DFT results

crystal & symmetry & system & theory & remark & result & measured \\
\hline
C15 ZrCr2 & - & - & r2SCAN meta-GGA & - & volume per atom 17 Å³ per atom & volume 15.65 Å³/atom (diffraction) \\
wurtz-kesterite Li2ZnSnSe4 & - & - & DFT (PBEsol) & - & volume per atom 24 Å³ per atom & volume 24.45 Å³/atom (296 K, diffraction) \\
NZP-type RbTi2(PO4)3 & - & - & DFT-LDA & - & elastic constant C33 239 GPa; elastic constant C44 85.2 GPa; elastic constant C66 50.3 GPa & - \\
perovskite CsCaCl3 & - & - & B3LYP & - & E_f -2.5 eV atom⁻¹ & - \\
Ce7Ni3 & P6_3mc & - & HSE06 hybrid DFT & - & Ce spin magnetic moment ms 1.08 Bohr magnetons & - \\
ZrS3 & P2_1/m & - & vdW-DF3-opt2 & - & volume per atom 21 Å³ per atom & - \\
Sc5Ge3 & P6_3/mcm & - & r2SCAN meta-GGA & - & volume per atom 20 Å³ per atom & - \\
HgF & I4/mmm & on the r2SCAN+rVV10 structure & AFQMC & - & cohesive energy E_coh 2.00 eV atom⁻¹ & - \\
Be2SiO4 & R-3 & - & r2SCAN meta-GGA & - & E_f -3.0 eV atom⁻¹ & formation enthalpy -2143 kJ/mol (phenacite, 298 K) \\
Ba3V4O13 & C2/c & - & BLYP & it relaxed far from the starting structure & theoretical energy gap 2.9 eV & - \\
Co2B & I4/mcm & - & r2SCAN meta-GGA & - & net magnetization 0.9 Bohr magnetons per atom & saturation moment per atom 0.507 μB (Al2Cu type, bulk magnetic measurements) \\
Cu3SbSe4 & I-42m & - & optB86b-vdW & - & E_f -0.1 eV atom⁻¹ & formation enthalpy -178 kJ/mol (at 298 K, by electromotive force measurements) \\
scheelite-type PbMoO4 & - & - & PBEsol, at 300 K with vibrations, on the crystal relaxed again in that & - & volume per atom 15 Å³ per atom & volume 14.88 Å³/atom (diffraction) \\
cubic CdIn2S4 & - & - & revPBE+D3 & - & high-frequency dielectric constant ε∞ 6.94 & electronic permittivity 6.5 \\
α-ZrSi & - & - & BEEF-vdW & - & lattice parameter along the a axis 7.018 Å; unit cell dimension b 3.793 Å; c 5.317 Å & a = 6.993, b = 3.784, c = 5.3 Å (powder, Debye-Scherrer XRD, on the paper's own axes) \\
CsCl-type TmCd & Pm-3m & - & r2SCANh & - & lattice parameter along the a axis 3.668 Å & a = 3.66 Å \\